DFT results

We ran r²SCAN on orthorhombic Cs2AuP [Cmcm] and found that its transverse elastic wave velocity in the polycrystal is 0.999 km/s and its θD from elastic constants is 102.2 K.
We ran PBEsol on tetragonal MnCo2Tl3 [P4/mmm] and found that its transverse elastic wave velocity in the polycrystal is 1.538 km/s and its θD from elastic constants is 202.1 K.
When Zn2HgS2Te [Cm] is calculated with PBEsol, the transverse elastic wave velocity in the polycrystal is 1.996 km/s and the θD from elastic constants is 231.5 K.
When orthorhombic Sc2PSbO8 [Cmmm] is calculated with PBEsol, the transverse elastic wave velocity in the polycrystal is 4.723 km/s and the θD from elastic constants is 711.9 K.
We ran MACE-MPA-0 (machine-learned potential) on La4GePTe2 [Imma] (Imma order with 62% unlike pairs) and found that its transverse elastic wave velocity in the polycrystal is 2.364 km/s and its θD from elastic constants is 247.2 K.
We ran HSE06 on orthorhombic AsNO [I212121] (fixed PNO cell) and found that its transverse elastic wave velocity in the polycrystal is 2.460 km/s and its θD from elastic constants is 353.0 K.
When Mn2Rh3Ge [P-3m1] (at 6 GPa) is calculated with PBEsol, the transverse elastic wave velocity in the polycrystal is 3.175 km/s and the θD from elastic constants is 448.6 K.
We ran PBEsol on cubic AlPb2TaO6 [Fm-3m] and found that its transverse elastic wave velocity in the polycrystal is 3.128 km/s and its θD from elastic constants is 453.2 K.
When Pb2CdSnTe4 [Cmme] is calculated with PET-OMat-S (machine-learned potential), the transverse elastic wave velocity in the polycrystal is 1.607 km/s and the θD from elastic constants is 166.2 K.
We ran PBEsol on orthorhombic Zr2N2Te [Immm] and found that its transverse elastic wave velocity in the polycrystal is 2.867 km/s and its θD from elastic constants is 356.8 K.
When tetragonal CrPt4AuP [P4/mmm] (fixed CrPt4CoP cell) is calculated with r²SCAN, the transverse elastic wave velocity in the polycrystal is 2.042 km/s and the θD from elastic constants is 280.8 K.
When Mg6Co2Ag [P-3m1] is calculated with r²SCAN, the transverse elastic wave velocity in the polycrystal is 2.913 km/s and the θD from elastic constants is 368.2 K.
When tetragonal SrCaFeGeO6 [P42/mmc] is calculated with PET-OMat-S (machine-learned potential), the transverse elastic wave velocity in the polycrystal is 4.165 km/s and the θD from elastic constants is 607.5 K.
We ran r²SCAN on monoclinic SrBa2PbTe4 [P2/m] and found that its transverse elastic wave velocity in the polycrystal is 1.875 km/s and its θD from elastic constants is 181.3 K.
When monoclinic Au2InSn [Cm] is calculated with PET-OMat-S (machine-learned potential), the transverse elastic wave velocity in the polycrystal is 0.760 km/s and the θD from elastic constants is 89.49 K.
When tetragonal Hf4FeCu3 [P4/mmm] is calculated with PBEsol, the transverse elastic wave velocity in the polycrystal is 1.830 km/s and the θD from elastic constants is 243.7 K.
When MnFePtPd [Imm2] (on the lattice of MnFePtNi) is calculated with PBEsol, the transverse elastic wave velocity in the polycrystal is 2.974 km/s and the θD from elastic constants is 431.2 K.
When tetragonal GdCu2O4 [I41/a] is calculated with PBEsol, the transverse elastic wave velocity in the polycrystal is 2.698 km/s and the θD from elastic constants is 406.7 K.
We ran r²SCAN on orthorhombic Cu3ClI2 [Imm2] and found that its transverse elastic wave velocity in the polycrystal is 1.653 km/s and its θD from elastic constants is 190.8 K.
We ran r²SCAN on rhombohedral Co3Al3Si [R-3m] and found that its transverse elastic wave velocity in the polycrystal is 4.352 km/s and its θD from elastic constants is 621.5 K.
We ran PET-OMat-S (machine-learned potential) on monoclinic SnPb2STe2 [C2/c] and found that its transverse elastic wave velocity in the polycrystal is 1.703 km/s and its θD from elastic constants is 178.7 K.
When orthorhombic FrKMnF5 [Pmmm] is calculated with HSE06, the transverse elastic wave velocity in the polycrystal is 1.430 km/s and the θD from elastic constants is 174.4 K.
When hexagonal CoPtCu6 [P-6m2] (fixed CoPtNi6 cell) is calculated with PBEsol, the transverse elastic wave velocity in the polycrystal is 2.382 km/s and the θD from elastic constants is 358.8 K.
We ran EAM (force field) on orthorhombic Ta3AgAu [Fmm2] (Fmm2 configuration) (remark: doubtful: it relaxed to a cell whose proportions differ from the given one's by over 8%) and found that its transverse elastic wave velocity in the polycrystal is 1.710 km/s and its θD from elastic constants is 217.9 K.
We ran PBEsol on orthorhombic HgBe2Te3 [Imm2] and found that its transverse elastic wave velocity in the polycrystal is 2.090 km/s and its θD from elastic constants is 235.1 K.
When hexagonal Ti2Cd [P63/mmc] is calculated with PBEsol, the transverse elastic wave velocity in the polycrystal is 2.552 km/s and the θD from elastic constants is 325.6 K.
We ran PET-OMat-S (machine-learned potential) on orthorhombic Li2HgSiS2Se2 [Ama2] and found that its transverse elastic wave velocity in the polycrystal is 1.956 km/s and its θD from elastic constants is 227.8 K.
When orthorhombic CZGSe [Aem2] is calculated with PET-MAD-S 1.6 (machine-learned potential), the transverse elastic wave velocity in the polycrystal is 2.207 km/s and the θD from elastic constants is 262.9 K. In experiments on Cu2ZnGeSe4 (I-42m), the Debye temperature is 260 K (polycrystal, from elastic constants, from ultrasonic pulse-echo speeds of sound).
When trigonal GaAl6BN8 [P3m1] is calculated with PBEsol, the transverse elastic wave velocity in the polycrystal is 4.999 km/s and the θD from elastic constants is 771.2 K.
We ran PBEsol on triclinic Pd3P2O8 [P-1] and found that its transverse elastic wave velocity in the polycrystal is 2.455 km/s and its θD from elastic constants is 338.9 K.
When monoclinic ordered Ta0.5Nb0.5C [C2/m] (C2/m configuration) is calculated with PET-OMAD-S (machine-learned potential), the transverse elastic wave velocity in the polycrystal is 3.609 km/s and the θD from elastic constants is 538.8 K.
When orthorhombic ordered Rb0.8K0.2I [Immm] is calculated with PBEsol, the transverse elastic wave velocity in the polycrystal is 1.234 km/s and the θD from elastic constants is 113.1 K.